Relaxed structures from a DFT study of Ni on Hf's site in HfO2 (P42/nmc)

They can include metastable forms and reference structures, such as a clean host or a free molecule. Learned potentials proposed many of the starting structures, and made any amorphous part.

A periodic cell (Hf19NiO40, charge +4), relaxed in HSE06 with forces of up to 0.25 eV/Å left:
60
Lattice="3.5764 7.1528 -5.2019 3.5764 7.1528 5.2019 7.1528 -3.5764 -5.2019" pbc="T T T"
O 9.939 2.83 -8.011
O 9.821 6.118 -7.89
O 8 4.401 -7.586
Hf 6.254 4.371 -6.464
Hf 9.851 4.357 -6.498
Hf 9.893 7.907 -6.367
O 6.216 2.579 -5.359
O 6.314 6.164 -5.423
O 13.42 9.946 -5.361
O 9.965 2.624 -5.338
O 9.979 6.088 -5.279
O 8.123 0.816 -4.95
O 8.105 4.326 -5.038
O 4.384 4.406 -4.997
O 8.199 7.948 -4.855
O 11.679 8.071 -4.896
Hf 8.177 6.084 -4.017
Hf 4.465 6.19 -3.98
Hf 8.215 9.877 -4.03
Hf 4.479 2.588 -3.909
Hf 8.067 2.597 -3.858
Hf 11.654 9.873 -3.862
Hf 11.707 6.242 -3.85
Hf 7.985 -0.954 -3.749
O 6.34 6.383 -2.943
O 2.755 2.582 -2.816
O 6.286 2.695 -2.803
O 9.849 9.61 -2.77
O 6.366 9.999 -2.848
O 9.793 2.602 -2.716
O 9.723 6.509 -2.686
O 4.538 4.515 -2.442
O 8.109 4.48 -2.448
O 8.113 11.643 -2.366
O 4.581 0.843 -2.326
O 8.035 0.805 -2.335
O 11.83 8.047 -2.333
O 7.117 8.888 -2.349
O 4.64 8.321 -2.047
O 6.352 6.455 -1.536
Hf 6.315 4.279 -1.368
Hf 2.707 0.888 -1.286
Hf 2.863 4.462 -1.275
Hf 9.769 4.569 -1.235
Hf 10.138 8.008 -1.23
Hf 6.259 11.69 -1.243
Ni 6.098 8.206 -0.94
O 3.019 2.705 -0.275
O 6.313 2.604 -0.2
O 6.078 9.849 -0.226
O 9.861 6.274 -0.045
O 4.822 4.604 0.213
O 7.877 4.581 0.2
O 7.699 7.949 0.173
O 1.08 0.921 0.354
O 4.87 7.878 0.382
Hf 8.092 6.265 1.434
Hf 4.404 6.198 1.474
O 6.269 6.347 2.333
O 4.378 8.134 2.916

A periodic cell (Hf19NiO40, charge +3, net moment 3 μB), relaxed in HSE06 with forces of up to 0.12 eV/Å left:
60
Lattice="3.5764 7.1528 -5.2019 3.5764 7.1528 5.2019 7.1528 -3.5764 -5.2019" pbc="T T T"
O 9.817 2.729 -7.982
O 9.873 6.168 -7.861
O 8.013 4.458 -7.587
Hf 9.867 4.328 -6.473
Hf 6.279 4.38 -6.446
Hf 9.897 7.91 -6.351
O 6.424 6.193 -5.482
O 6.251 2.623 -5.367
O 9.912 2.565 -5.339
O 9.983 6.098 -5.294
O 13.404 9.973 -5.332
O 6.33 -0.969 -5.228
O 8.138 4.309 -5.03
O 4.441 4.48 -4.952
O 8.061 0.8 -4.901
O 8.292 7.971 -4.794
O 11.665 8.085 -4.846
Hf 8.182 6.087 -4.054
Hf 4.485 2.614 -3.962
Hf 8.216 9.886 -4.014
Hf 4.407 6.272 -3.877
Hf 11.601 9.946 -3.907
Hf 7.991 -1.003 -3.778
Hf 8.058 2.589 -3.821
Hf 11.713 6.264 -3.831
O 6.376 6.321 -2.975
O 2.788 2.545 -2.833
O 6.242 2.698 -2.811
O 9.875 9.628 -2.755
O 6.314 10.091 -2.841
O 9.816 2.629 -2.706
O 9.634 6.476 -2.633
O 8.088 4.414 -2.458
O 7.116 8.968 -2.463
O 4.508 4.565 -2.391
O 4.579 0.805 -2.262
O 8.054 0.871 -2.283
O 11.762 7.847 -2.255
O 4.542 8.07 -2.292
O 8.135 11.673 -2.331
O 6.505 6.434 -1.572
Hf 6.294 4.287 -1.38
Hf 2.688 0.884 -1.325
Hf 2.803 4.429 -1.281
Hf 9.756 4.553 -1.282
Hf 10.06 7.97 -1.156
Hf 6.29 11.7 -1.203
Ni 6.03 8.163 -0.987
O 3.017 2.684 -0.265
O 6.33 2.63 -0.203
O 6.172 9.876 -0.187
O 4.829 4.622 0.225
O 7.855 4.611 0.199
O 7.975 7.952 0.2
O 1.117 0.894 0.295
O 4.634 7.911 0.318
Hf 4.39 6.22 1.442
Hf 8.143 6.303 1.461
O 6.26 6.436 2.224
O 4.374 8.168 2.902

A periodic cell (Hf19NiO40, charge +3, net moment 1 μB), relaxed in HSE06 with forces of up to 0.14 eV/Å left:
60
Lattice="3.5764 7.1528 -5.2019 3.5764 7.1528 5.2019 7.1528 -3.5764 -5.2019" pbc="T T T"
O 9.8 2.708 -7.984
O 9.859 6.196 -7.861
O 8.015 4.454 -7.591
Hf 9.884 4.333 -6.503
Hf 6.287 4.386 -6.444
Hf 9.897 7.911 -6.353
O 6.413 6.19 -5.474
O 6.269 2.638 -5.363
O 9.934 2.587 -5.341
O 9.995 6.085 -5.287
O 13.398 9.977 -5.337
O 6.34 -0.979 -5.229
O 8.137 4.318 -5.026
O 8.067 0.81 -4.904
O 4.405 4.466 -4.945
O 11.673 8.088 -4.85
O 8.282 7.968 -4.786
Hf 8.173 6.084 -4.036
Hf 8.214 9.881 -4.01
Hf 4.502 2.612 -3.94
Hf 4.399 6.282 -3.867
Hf 11.595 9.942 -3.905
Hf 7.988 -1.022 -3.78
Hf 8.06 2.598 -3.829
Hf 11.704 6.263 -3.835
O 6.356 6.328 -2.958
O 2.785 2.556 -2.838
O 6.254 2.705 -2.804
O 9.865 9.625 -2.752
O 6.327 10.043 -2.823
O 9.821 2.621 -2.71
O 9.639 6.479 -2.632
O 8.088 4.427 -2.451
O 4.505 4.565 -2.384
O 4.498 8.069 -2.36
O 7.115 8.923 -2.393
O 4.574 0.824 -2.255
O 8.057 0.862 -2.287
O 11.754 7.849 -2.258
O 8.134 11.667 -2.334
O 6.424 6.45 -1.547
Hf 6.289 4.3 -1.372
Hf 2.683 0.885 -1.328
Hf 2.793 4.434 -1.282
Hf 9.765 4.552 -1.289
Hf 6.284 11.709 -1.209
Hf 10.056 7.971 -1.142
Ni 6.08 8.211 -0.989
O 3.009 2.687 -0.26
O 6.32 2.629 -0.198
O 6.122 9.853 -0.203
O 4.828 4.606 0.238
O 7.852 4.616 0.201
O 8.033 7.969 0.209
O 1.117 0.89 0.259
O 4.746 7.885 0.271
Hf 4.403 6.216 1.434
Hf 8.143 6.31 1.454
O 6.268 6.432 2.232
O 4.371 8.16 2.861

A periodic cell (Hf19NiO40, charge +1, net moment 3 μB), relaxed in HSE06 with forces of up to 0.25 eV/Å left:
60
Lattice="3.5764 7.1528 -5.2019 3.5764 7.1528 5.2019 7.1528 -3.5764 -5.2019" pbc="T T T"
O 9.753 2.681 -8.007
O 8.137 4.572 -7.529
Hf 6.346 4.401 -6.453
Hf 10.016 4.361 -6.528
Hf 9.883 7.907 -6.305
O 6.444 6.237 -5.488
O 6.181 2.623 -5.388
O 9.981 2.633 -5.418
O 13.344 9.945 -5.377
O 9.933 6.065 -5.324
O 8.049 4.311 -4.968
O 4.483 4.552 -4.951
O 8.123 0.866 -4.852
O 11.619 8.024 -4.786
O 8.281 7.98 -4.73
Hf 8.124 6.085 -4.004
Hf 11.577 9.939 -3.965
Hf 8.138 -0.993 -3.898
Hf 4.439 2.758 -3.949
Hf 4.33 6.314 -3.872
Hf 8.005 2.597 -3.775
Hf 11.645 6.217 -3.821
Hf 8.071 9.821 -3.805
Hf 4.646 -0.855 -3.695
O 6.284 6.236 -2.938
O 6.248 10.231 -2.94
O 2.731 2.546 -2.842
O 6.172 2.75 -2.828
O 9.847 2.683 -2.801
O 9.743 6.306 -2.753
O 9.931 9.835 -2.764
O 6.448 -0.844 -2.715
O 4.527 8.011 -2.476
O 8.044 4.419 -2.37
O 4.4 4.495 -2.363
O 8.15 11.705 -2.301
O 4.565 0.758 -2.179
O 8.011 1.145 -2.151
O 11.633 7.834 -2.204
O 7.939 8.379 -2.164
O 6.325 6.365 -1.529
Hf 2.669 0.848 -1.374
Hf 6.21 4.25 -1.336
Hf 9.787 4.543 -1.3
Hf 9.78 8.021 -1.273
Hf 6.302 11.681 -1.323
Hf 2.658 4.421 -1.234
Ni 6.429 8.212 -0.997
O 2.878 2.621 -0.24
O 6.329 2.61 -0.187
O 6.302 9.918 -0.243
O 9.842 6.25 -0.126
O 0.985 0.867 0.164
O 4.74 7.944 0.223
O 4.754 4.535 0.275
O 7.836 4.625 0.251
O 7.921 7.977 0.354
Hf 4.42 6.236 1.363
O 6.286 6.389 2.2
O 4.4 8.086 2.837

A periodic cell (Hf19NiO40, charge +1, net moment 1 μB), relaxed in HSE06 with forces of up to 0.11 eV/Å left:
60
Lattice="3.5764 7.1528 -5.2019 3.5764 7.1528 5.2019 7.1528 -3.5764 -5.2019" pbc="T T T"
O 9.748 2.664 -8.007
O 8.131 4.554 -7.532
Hf 10.002 4.362 -6.546
Hf 6.348 4.401 -6.446
Hf 9.883 7.907 -6.305
O 6.434 6.237 -5.486
O 6.199 2.638 -5.383
O 9.994 2.647 -5.414
O 13.346 9.948 -5.376
O 9.955 6.054 -5.316
O 8.053 4.32 -4.962
O 4.46 4.542 -4.951
O 8.11 0.871 -4.858
O 11.654 8.02 -4.799
O 8.294 7.979 -4.703
Hf 4.448 2.743 -3.955
Hf 8.127 6.088 -3.988
Hf 11.572 9.934 -3.959
Hf 8.125 -0.996 -3.915
Hf 4.328 6.311 -3.878
Hf 8.003 2.598 -3.775
Hf 11.65 6.233 -3.818
Hf 8.053 9.817 -3.786
Hf 4.648 -0.854 -3.7
O 6.229 10.251 -2.954
O 6.292 6.26 -2.934
O 2.734 2.561 -2.85
O 9.849 2.674 -2.802
O 6.172 2.759 -2.823
O 9.916 9.816 -2.762
O 6.44 -0.839 -2.712
O 9.745 6.315 -2.749
O 4.494 8.006 -2.51
O 8.045 4.425 -2.366
O 4.409 4.513 -2.354
O 8.156 11.711 -2.303
O 4.56 0.757 -2.156
O 11.622 7.842 -2.205
O 8.005 1.15 -2.149
O 7.877 8.405 -2.111
O 6.342 6.396 -1.523
Hf 2.662 0.85 -1.379
Hf 6.214 4.258 -1.328
Hf 9.796 4.534 -1.305
Hf 9.737 8.025 -1.26
Hf 6.298 11.667 -1.324
Hf 2.654 4.429 -1.243
Ni 6.372 8.177 -0.963
O 6.329 9.873 -0.277
O 2.877 2.621 -0.25
O 6.339 2.608 -0.19
O 9.846 6.234 -0.128
O 0.988 0.864 0.137
O 4.82 7.939 0.179
O 4.758 4.526 0.283
O 7.83 4.623 0.258
O 7.985 7.979 0.377
Hf 4.428 6.222 1.365
O 6.291 6.396 2.196
O 4.398 8.084 2.799

A periodic cell (Hf19NiO40, charge -4), relaxed in HSE06 with forces of up to 0.12 eV/Å left:
60
Lattice="3.5764 7.1528 -5.2019 3.5764 7.1528 5.2019 7.1528 -3.5764 -5.2019" pbc="T T T"
O 9.741 2.625 -8.012
O 8.08 4.618 -7.409
Hf 9.992 4.526 -6.579
Hf 6.358 4.427 -6.34
O 9.59 6.263 -5.559
O 9.637 2.774 -5.493
O 6.385 6.306 -5.509
O 6.394 2.633 -5.39
O 13.339 9.614 -5.421
O 4.611 4.459 -4.986
O 7.972 8.236 -4.961
O 8.051 0.889 -4.807
O 7.845 4.482 -4.709
O 11.164 8.007 -4.731
Hf 8.036 -1.085 -4.078
Hf 4.416 2.616 -4.035
Hf 7.983 6.393 -3.986
Hf 11.574 6.178 -3.867
Hf 11.623 9.796 -3.943
Hf 8.007 2.674 -3.77
Hf 4.403 6.208 -3.828
Hf 8.141 9.899 -3.746
O 6.195 10.199 -3.157
O 2.691 2.442 -2.995
O 6.237 5.974 -2.951
O 6.37 -0.814 -2.892
O 9.911 2.659 -2.894
O 9.696 6 -2.938
O 6.102 2.674 -2.838
O 9.947 9.878 -2.729
O 4.426 7.989 -2.594
O 8.135 8.014 -2.464
O 4.279 4.454 -2.361
O 8.238 11.741 -2.43
O 4.499 0.815 -2.29
O 11.578 7.856 -2.275
O 8.037 1.166 -2.114
O 7.976 4.153 -2.083
Hf 6.398 11.564 -1.486
Hf 2.678 0.883 -1.402
Hf 6.097 4.518 -1.397
Hf 9.824 4.352 -1.305
Ni 7.069 8.969 -1.25
Hf 6.248 0.987 -1.238
Hf 2.548 4.538 -1.172
Hf 9.784 8.04 -1.238
O 2.38 2.634 -0.459
O 10.056 6.192 -0.406
O 6.018 10.069 -0.187
O 6.251 2.853 -0.147
O 6.3 5.977 -0.061
O 0.84 0.676 0.117
O 4.23 4.453 0.231
O 4.268 8.041 0.226
O 8.364 7.907 0.392
O 8.44 4.452 0.458
Hf 4.57 6.283 1.232
Hf 8.047 6.209 1.411
O 6.264 6.416 2.342
O 4.443 8.028 2.792

A periodic cell (Hf19NiO40, charge +5, net moment 1 μB), relaxed in DD-RSH-CAM with forces of up to 0.20 eV/Å left:
60
Lattice="3.5764 7.1528 -5.2019 3.5764 7.1528 5.2019 7.1528 -3.5764 -5.2019" pbc="T T T"
O 10.028 2.842 -7.962
O 7.998 4.354 -7.601
Hf 6.154 4.41 -6.567
Hf 9.714 4.371 -6.488
O 6.213 2.666 -5.395
O 6.298 6.182 -5.441
O 9.907 2.645 -5.318
O 9.958 6.121 -5.319
O 13.432 9.957 -5.318
O 4.421 4.425 -5.088
O 8.09 4.397 -5.073
O 8.018 0.895 -4.954
O 8.165 8.021 -4.881
O 11.687 8.072 -4.91
O 4.749 8.064 -4.724
Hf 4.507 6.151 -4.035
Hf 8.167 6.158 -4.044
Hf 7.928 -0.888 -3.869
Hf 4.487 2.573 -3.895
Hf 8.057 2.683 -3.943
Hf 11.707 6.26 -3.819
Hf 11.679 9.871 -3.844
O 6.307 6.47 -2.905
O 6.699 9.331 -2.949
O 6.348 2.567 -2.787
O 9.821 9.689 -2.804
O 6.201 -0.964 -2.723
O 2.738 2.646 -2.735
O 9.719 2.667 -2.669
O 9.75 6.506 -2.713
O 4.577 4.446 -2.53
O 8.06 4.55 -2.521
O 7.915 11.516 -2.485
O 8.172 0.569 -2.32
O 4.49 0.835 -2.274
O 11.799 8.152 -2.328
O 7.306 8.628 -2.083
O 4.544 8.46 -2.043
O 6.235 6.423 -1.494
Hf 6.338 4.291 -1.413
Hf 6.317 0.752 -1.253
Hf 2.876 4.513 -1.349
Hf 9.718 4.554 -1.296
Hf 2.701 0.971 -1.172
Hf 10.076 8.047 -1.208
Hf 6.218 11.73 -1.145
Ni 6.124 8.156 -0.762
O 6.362 2.618 -0.244
O 2.905 2.831 -0.161
O 9.954 6.22 -0.103
O 6.205 9.846 -0.121
O 4.82 4.676 0.104
O 7.907 4.586 0.158
O 7.956 7.919 0.275
O 4.801 7.922 0.492
Hf 4.738 2.851 1.038
Hf 8.059 6.253 1.436
Hf 4.338 6.223 1.487
O 6.211 6.15 2.306
O 4.404 8.102 3.012

A periodic cell (Hf19NiO40, charge +4), relaxed in DD-RSH-CAM with forces of up to 0.18 eV/Å left:
60
Lattice="3.5764 7.1528 -5.2019 3.5764 7.1528 5.2019 7.1528 -3.5764 -5.2019" pbc="T T T"
O 9.946 2.857 -8.033
O 9.813 6.123 -7.884
O 7.991 4.398 -7.582
Hf 6.254 4.37 -6.458
Hf 9.836 4.359 -6.509
Hf 9.89 7.899 -6.345
O 6.213 2.568 -5.372
O 9.976 2.633 -5.357
O 6.306 6.168 -5.417
O 13.416 9.934 -5.379
O 9.972 6.076 -5.272
O 8.097 4.326 -5.029
O 4.384 4.4 -5.002
O 8.142 0.816 -4.948
O 11.663 8.067 -4.895
O 8.229 7.94 -4.828
Hf 8.178 6.08 -4.002
Hf 4.465 6.183 -3.995
Hf 8.215 9.865 -4.024
Hf 4.483 2.588 -3.909
Hf 8.066 2.596 -3.856
Hf 11.714 6.237 -3.859
Hf 11.659 9.879 -3.874
Hf 7.978 -0.954 -3.732
O 6.33 6.384 -2.93
O 6.369 9.998 -2.855
O 2.755 2.561 -2.826
O 6.287 2.726 -2.819
O 9.861 9.602 -2.779
O 9.795 2.572 -2.743
O 9.74 6.498 -2.678
O 4.528 4.515 -2.444
O 8.12 4.484 -2.434
O 8.121 11.641 -2.368
O 4.583 0.843 -2.317
O 8.024 0.809 -2.329
O 11.856 8.041 -2.335
O 7.11 8.897 -2.334
O 4.635 8.356 -2.031
O 6.328 6.468 -1.526
Hf 6.314 4.287 -1.373
Hf 2.698 0.885 -1.308
Hf 2.873 4.455 -1.257
Hf 6.264 11.686 -1.259
Hf 9.78 4.586 -1.216
Hf 10.174 8.011 -1.243
Ni 6.084 8.224 -0.93
O 3.037 2.686 -0.287
O 6.31 2.612 -0.21
O 6.068 9.846 -0.237
O 9.861 6.293 -0.042
O 4.807 4.594 0.209
O 7.891 4.582 0.204
O 7.658 7.952 0.194
O 1.05 0.926 0.356
O 4.888 7.878 0.376
Hf 8.089 6.272 1.438
Hf 4.408 6.192 1.465
O 6.268 6.348 2.333
O 4.374 8.123 2.915

A periodic cell (Hf19NiO40, charge +4), relaxed in DD-RSH-CAM with forces of up to 0.17 eV/Å left:
60
Lattice="3.5764 7.1528 -5.2019 3.5764 7.1528 5.2019 7.1528 -3.5764 -5.2019" pbc="T T T"
O 9.966 2.883 -8.026
O 7.961 4.377 -7.58
Hf 9.715 4.348 -6.493
Hf 6.218 4.356 -6.464
Hf 9.887 7.909 -6.356
O 6.279 2.609 -5.358
O 9.918 2.633 -5.355
O 6.273 6.162 -5.441
O 13.435 9.902 -5.377
O 9.962 6.087 -5.302
O 8.105 0.832 -4.95
O 4.411 4.361 -5.036
O 8.098 4.365 -5.024
O 11.655 8.048 -4.896
O 8.198 7.951 -4.84
Hf 4.466 6.125 -4.03
Hf 8.178 6.113 -3.99
Hf 8.195 9.878 -4.019
Hf 4.496 2.569 -3.889
Hf 8.062 2.619 -3.86
Hf 11.714 6.227 -3.853
Hf 11.639 9.851 -3.861
Hf 7.947 -0.914 -3.801
O 6.328 6.388 -2.925
O 2.751 2.572 -2.811
O 6.289 2.702 -2.793
O 9.837 9.598 -2.766
O 6.325 10.015 -2.844
O 6.228 -0.994 -2.69
O 9.798 2.588 -2.738
O 9.734 6.504 -2.693
O 4.528 4.514 -2.459
O 8.107 4.47 -2.447
O 7.154 8.947 -2.387
O 8.112 11.639 -2.397
O 8.03 0.806 -2.33
O 4.558 0.856 -2.282
O 11.836 8.078 -2.324
O 4.553 8.312 -2.096
O 6.395 6.434 -1.518
Hf 6.312 4.284 -1.362
Hf 2.71 0.891 -1.288
Hf 2.864 4.459 -1.272
Hf 6.267 11.657 -1.274
Hf 9.761 4.537 -1.23
Hf 10.127 8.015 -1.214
Ni 6.192 8.2 -0.886
O 2.993 2.704 -0.27
O 6.312 2.618 -0.182
O 6.137 9.842 -0.187
O 9.921 6.231 -0.076
O 4.778 4.615 0.182
O 7.911 4.569 0.204
O 7.95 7.951 0.227
O 4.818 7.909 0.387
O 1.085 0.899 0.46
Hf 4.404 6.215 1.446
Hf 8.106 6.281 1.421
O 6.273 6.369 2.272
O 4.384 8.121 2.968

A periodic cell (Hf19NiO40, charge +3, net moment 1 μB), relaxed in DD-RSH-CAM with forces of up to 0.31 eV/Å left:
60
Lattice="3.5764 7.1528 -5.2019 3.5764 7.1528 5.2019 7.1528 -3.5764 -5.2019" pbc="T T T"
O 9.788 2.689 -7.983
O 8.023 4.458 -7.591
Hf 9.87 4.335 -6.506
Hf 6.289 4.394 -6.45
Hf 9.905 7.909 -6.342
O 6.429 6.196 -5.484
O 6.275 2.649 -5.365
O 9.935 2.586 -5.35
O 9.998 6.079 -5.277
O 13.392 9.981 -5.337
O 6.342 -0.977 -5.221
O 8.142 4.323 -5.022
O 8.067 0.812 -4.897
O 4.412 4.477 -4.947
O 8.312 7.968 -4.767
O 11.671 8.091 -4.842
Hf 8.165 6.092 -4.029
Hf 8.215 9.873 -4.005
Hf 4.514 2.634 -3.935
Hf 4.389 6.296 -3.858
Hf 11.59 9.951 -3.92
Hf 7.984 -1.023 -3.78
Hf 8.064 2.6 -3.824
Hf 11.721 6.265 -3.847
Hf 4.57 -0.832 -3.741
O 6.346 6.318 -2.955
O 2.792 2.542 -2.852
O 6.258 2.705 -2.805
O 9.876 9.631 -2.756
O 6.334 10.036 -2.839
O 6.287 -0.945 -2.655
O 9.828 2.619 -2.716
O 9.616 6.472 -2.612
O 8.087 4.417 -2.446
O 4.502 4.543 -2.386
O 4.474 8.054 -2.379
O 7.115 8.919 -2.391
O 8.065 0.864 -2.278
O 8.134 11.673 -2.332
O 4.577 0.814 -2.235
O 11.749 7.801 -2.241
O 6.408 6.447 -1.546
Hf 6.288 4.306 -1.368
Hf 2.676 0.885 -1.343
Hf 2.788 4.429 -1.284
Hf 9.764 4.561 -1.287
Hf 6.29 11.713 -1.212
Hf 10.049 7.972 -1.138
Ni 6.065 8.221 -1.002
O 3.014 2.678 -0.269
O 6.323 2.635 -0.202
O 6.116 9.856 -0.219
O 1.107 0.89 0.248
O 4.821 4.596 0.24
O 7.851 4.624 0.206
O 8.045 7.98 0.225
O 4.758 7.881 0.266
Hf 4.408 6.214 1.424
O 6.265 6.435 2.23
O 4.36 8.165 2.85

A periodic cell (Hf19NiO40, charge +3, net moment 3 μB), relaxed in DD-RSH-CAM with forces of up to 0.16 eV/Å left:
60
Lattice="3.5764 7.1528 -5.2019 3.5764 7.1528 5.2019 7.1528 -3.5764 -5.2019" pbc="T T T"
O 9.816 2.728 -7.979
O 9.873 6.175 -7.861
O 8.02 4.459 -7.579
Hf 9.867 4.334 -6.471
Hf 6.279 4.384 -6.446
Hf 9.897 7.91 -6.347
O 6.427 6.197 -5.484
O 6.249 2.623 -5.371
O 9.915 2.569 -5.343
O 9.982 6.098 -5.288
O 13.401 9.972 -5.335
O 6.33 -0.967 -5.226
O 8.142 4.314 -5.024
O 8.056 0.805 -4.896
O 4.444 4.484 -4.949
O 8.296 7.97 -4.788
O 11.66 8.091 -4.84
Hf 4.487 2.624 -3.964
Hf 8.18 6.09 -4.045
Hf 8.216 9.881 -4.016
Hf 4.402 6.278 -3.873
Hf 11.599 9.949 -3.91
Hf 7.985 -0.997 -3.777
Hf 8.059 2.593 -3.818
Hf 11.722 6.262 -3.845
O 6.364 6.312 -2.967
O 6.32 10.089 -2.854
O 2.788 2.545 -2.844
O 6.243 2.7 -2.815
O 9.877 9.631 -2.76
O 9.818 2.625 -2.713
O 9.631 6.472 -2.625
O 8.088 4.409 -2.451
O 7.114 8.969 -2.463
O 4.505 4.551 -2.39
O 4.578 0.8 -2.258
O 8.057 0.869 -2.275
O 11.762 7.831 -2.254
O 4.548 8.075 -2.296
O 8.133 11.676 -2.325
O 6.487 6.425 -1.568
Hf 6.292 4.286 -1.378
Hf 2.686 0.886 -1.332
Hf 2.802 4.432 -1.282
Hf 9.759 4.553 -1.283
Hf 10.067 7.967 -1.154
Hf 6.292 11.698 -1.2
Ni 6.037 8.177 -0.999
O 3.023 2.682 -0.276
O 6.326 2.631 -0.203
O 6.16 9.878 -0.199
O 4.824 4.615 0.23
O 7.855 4.61 0.204
O 7.959 7.95 0.199
O 1.111 0.897 0.296
O 4.675 7.9 0.304
Hf 4.393 6.217 1.441
Hf 8.14 6.303 1.464
O 6.259 6.43 2.228
O 4.372 8.169 2.897

A periodic cell (Hf19NiO40, charge +2), relaxed in DD-RSH-CAM with forces of up to 0.35 eV/Å left:
60
Lattice="3.5764 7.1528 -5.2019 3.5764 7.1528 5.2019 7.1528 -3.5764 -5.2019" pbc="T T T"
O 9.945 2.873 -8.059
O 8.112 4.488 -7.5
Hf 10.091 4.388 -6.554
Hf 6.342 4.399 -6.467
Hf 9.868 7.895 -6.344
O 6.127 2.603 -5.388
O 9.997 2.661 -5.408
O 6.264 6.219 -5.425
O 13.373 9.932 -5.411
O 9.949 6.07 -5.32
O 8.086 0.885 -4.95
O 7.994 4.356 -4.929
O 4.339 4.458 -4.929
O 11.715 7.996 -4.88
O 8.185 7.942 -4.794
Hf 4.438 6.235 -4.009
Hf 4.431 2.672 -3.922
Hf 8.146 6.097 -3.926
Hf 11.699 6.195 -3.899
Hf 11.646 9.84 -3.884
Hf 8.15 -0.868 -3.806
Hf 8.014 2.607 -3.83
Hf 8.066 9.789 -3.838
Hf 4.595 -0.937 -3.729
O 6.326 10.351 -3.02
O 6.285 6.274 -2.906
O 2.693 2.576 -2.836
O 9.788 2.616 -2.801
O 6.217 2.765 -2.835
O 9.836 6.383 -2.784
O 9.872 9.816 -2.795
O 6.379 -1.009 -2.737
O 4.437 4.466 -2.354
O 4.572 0.805 -2.258
O 7.956 0.95 -2.287
O 8.084 4.489 -2.343
O 11.708 8.124 -2.318
O 4.833 8.316 -2.181
O 8.149 11.773 -2.249
O 7.832 8.359 -2.111
O 6.302 6.378 -1.499
Hf 2.679 0.853 -1.343
Hf 6.247 4.228 -1.309
Hf 9.822 8.062 -1.344
Hf 6.265 11.652 -1.333
Hf 2.714 4.448 -1.242
Hf 9.803 4.571 -1.222
Ni 6.307 8.152 -0.966
O 2.879 2.646 -0.277
O 6.251 9.809 -0.311
O 6.35 2.55 -0.194
O 9.744 6.333 -0.157
O 4.846 7.896 0.246
O 0.936 0.948 0.284
O 4.774 4.515 0.292
O 7.856 4.555 0.28
O 7.651 7.923 0.332
Hf 4.417 6.173 1.449
O 6.298 6.34 2.285
O 4.395 8.05 2.865

A periodic cell (Hf19NiO40, charge +2), relaxed in DD-RSH-CAM with forces of up to 0.14 eV/Å left:
60
Lattice="3.5764 7.1528 -5.2019 3.5764 7.1528 5.2019 7.1528 -3.5764 -5.2019" pbc="T T T"
O 9.935 2.848 -8.044
O 8.118 4.534 -7.518
Hf 6.349 4.379 -6.482
Hf 10.05 4.384 -6.513
Hf 9.879 7.918 -6.347
O 6.11 2.577 -5.428
O 9.916 2.613 -5.402
O 6.324 6.221 -5.43
O 13.392 9.921 -5.404
O 9.871 6.108 -5.333
O 8.053 0.841 -4.956
O 7.996 4.302 -4.97
O 4.373 4.461 -4.956
O 11.657 8.016 -4.874
O 8.209 7.98 -4.625
Hf 8.153 6.056 -3.985
Hf 4.444 6.246 -3.989
Hf 4.429 2.663 -3.944
Hf 11.668 6.199 -3.883
Hf 8.126 9.894 -3.874
Hf 11.671 9.864 -3.901
Hf 8.143 -0.912 -3.762
Hf 8.036 2.575 -3.846
Hf 4.586 -0.907 -3.721
O 6.337 10.281 -2.992
O 6.223 2.727 -2.853
O 6.313 6.305 -2.911
O 2.694 2.564 -2.845
O 9.787 2.604 -2.786
O 9.809 6.388 -2.756
O 9.944 9.872 -2.806
O 6.366 -0.953 -2.728
O 4.465 4.469 -2.399
O 8.087 4.468 -2.389
O 7.981 0.941 -2.28
O 11.761 8.086 -2.324
O 8.153 11.72 -2.293
O 4.549 0.79 -2.19
O 4.73 8.257 -2.21
O 7.985 8.398 -2.137
O 6.315 6.366 -1.507
Hf 2.652 0.867 -1.33
Hf 6.263 4.235 -1.349
Hf 2.78 4.439 -1.255
Hf 10.003 8.007 -1.298
Hf 6.286 11.636 -1.335
Hf 9.774 4.563 -1.216
Ni 6.228 8.137 -0.945
O 2.94 2.66 -0.287
O 6.189 9.827 -0.278
O 6.311 2.589 -0.207
O 9.761 6.304 -0.139
O 4.77 4.58 0.236
O 7.882 4.561 0.249
O 0.978 0.938 0.295
O 4.569 7.936 0.321
O 7.662 7.942 0.35
Hf 4.389 6.22 1.437
O 6.266 6.366 2.253
O 4.38 8.06 2.914

A periodic cell (Hf19NiO40, charge +1, net moment 1 μB), relaxed in DD-RSH-CAM with forces of up to 0.30 eV/Å left:
60
Lattice="3.5764 7.1528 -5.2019 3.5764 7.1528 5.2019 7.1528 -3.5764 -5.2019" pbc="T T T"
O 9.737 2.667 -8.011
O 8.126 4.557 -7.53
Hf 9.994 4.363 -6.546
Hf 6.346 4.398 -6.449
Hf 9.885 7.908 -6.3
O 6.449 6.232 -5.498
O 6.208 2.642 -5.386
O 10.008 2.646 -5.426
O 13.345 9.947 -5.379
O 9.959 6.056 -5.312
O 8.062 4.319 -4.959
O 4.459 4.543 -4.946
O 8.125 0.872 -4.846
O 11.654 8.02 -4.79
O 8.31 7.979 -4.69
Hf 4.449 2.74 -3.958
Hf 8.122 6.089 -3.989
Hf 11.566 9.936 -3.967
Hf 8.122 -0.999 -3.916
Hf 4.318 6.307 -3.869
Hf 8.001 2.595 -3.768
Hf 11.647 6.239 -3.81
Hf 8.055 9.816 -3.785
Hf 4.65 -0.85 -3.698
O 6.228 10.25 -2.96
O 2.736 2.553 -2.855
O 6.288 6.255 -2.94
O 9.852 2.674 -2.807
O 6.17 2.772 -2.83
O 9.917 9.813 -2.765
O 6.441 -0.837 -2.71
O 9.736 6.312 -2.745
O 4.479 8.004 -2.516
O 8.046 4.424 -2.367
O 4.404 4.51 -2.352
O 8.156 11.722 -2.3
O 11.62 7.821 -2.192
O 4.563 0.749 -2.143
O 8.004 1.163 -2.138
O 7.874 8.412 -2.107
O 6.336 6.392 -1.53
Hf 2.659 0.844 -1.389
Hf 6.212 4.262 -1.328
Hf 9.797 4.532 -1.305
Hf 9.727 8.024 -1.254
Hf 6.295 11.668 -1.332
Hf 2.65 4.426 -1.24
Ni 6.363 8.187 -0.972
O 6.333 9.878 -0.281
O 2.871 2.614 -0.249
O 6.343 2.61 -0.198
O 9.855 6.228 -0.129
O 0.992 0.855 0.139
O 4.822 7.942 0.181
O 4.755 4.521 0.287
O 7.831 4.625 0.261
O 8.009 7.979 0.378
Hf 4.429 6.224 1.36
O 6.29 6.413 2.184
O 4.392 8.087 2.8
